{"formula": "MoYC", "sg": "No. 12", "xc": "DFT-r2SCAN", "net magnetization [μB per atom]": 0.0}
{"formula": "Na2CuAg3", "sg": "P63/mmc", "xc": "DFT-r2SCAN", "formation energy per atom [eV per atom]": 0.0}
{"formula": "YOBr", "sg": "No. 129", "xc": "DD-r²SCANH with spin-orbit coupling", "computed electronic band gap [eV]": 6.7}
{"formula": "L21 SnZrNi2", "xc": "DFT-PBE", "V/N [Å3/atom]": 16, "experiment": "volume = 15.45 Å³/atom (diffraction)"}